DFT results

Calculations on Ni [Fm-3m] with DFT (r2SCAN) yield a highest magnetic moment on any atom of 0.82 μB, a saturation magnetization of 0.83 T, a magnitude of the spin polarisation of the Fermi-level density of states of 76 % and an energy by which FM order is favored over the best competing order of 92 meV per magnetic atom. In experiments on it, the ordered moment is 0.6 μB (fcc, for Ni, 0 K, neutron diffraction) and the saturation magnetisation is 0.61 T (cubic, 298 K).

With DFT (r2SCAN), we obtain for AgCrF6 [P-1] a highest magnetic moment on any atom of 1.50 μB and a saturation magnetization of 0.11 T.

Calculations on NASICON-type MnTi4(PO4)6 with r2SCAN+U (remark: the magnetic order is undecided) yield a highest magnetic moment on any atom of 4.37 μB, a saturation magnetization of 0.13 T and an energy by which FM order is favored over the best competing order of 0.0 meV per magnetic atom.

Calculations on pyrite-type RhO2 with DFT (r2SCAN) yield a highest magnetic moment on any atom of 0.34 μB, a saturation magnetization of 0.33 T, a magnitude of the spin polarisation of the Fermi-level density of states of 29 % and an energy by which FM order is favored over the best competing order of 30 meV per magnetic atom.

Calculations on Na2CuFeO4 [P2/m] with hybrid DFT (HSE06) (remark: the magnetic order is undecided) yield a highest magnetic moment on any atom of 4.05 μB, a saturation magnetization of 0.00 T and an energy by which FM order is favored over the best competing order of -1 meV per magnetic atom.

Calculations on Ba2SmCu4O8 [Cmmm] with DFT (r2SCAN) (remark: 4f moments left out) yield a highest magnetic moment on any atom of 0.48 μB, a saturation magnetization of 0.00 T, a magnitude of the spin polarisation of the Fermi-level density of states of 0.00 % and an energy by which FM order is favored over the best competing order of -46 meV per magnetic atom.

With r2SCAN+U, we obtain for Mg6HgMnO8 [P4/mmm] a highest magnetic moment on any atom of 4.03 μB, a saturation magnetization of 0.00 T and an energy by which FM order is favored over the best competing order of -67 meV per magnetic atom.

Calculations on kusachiite (Bi2CuO4) with r2SCAN+U yield a highest magnetic moment on any atom of 0.65 μB, a saturation magnetization of 0.00 T and an energy by which FM order is favored over the best competing order of -7 meV per magnetic atom. Experiment gives it an ordered moment of 0.85 μB (for Cu, by neutron diffraction).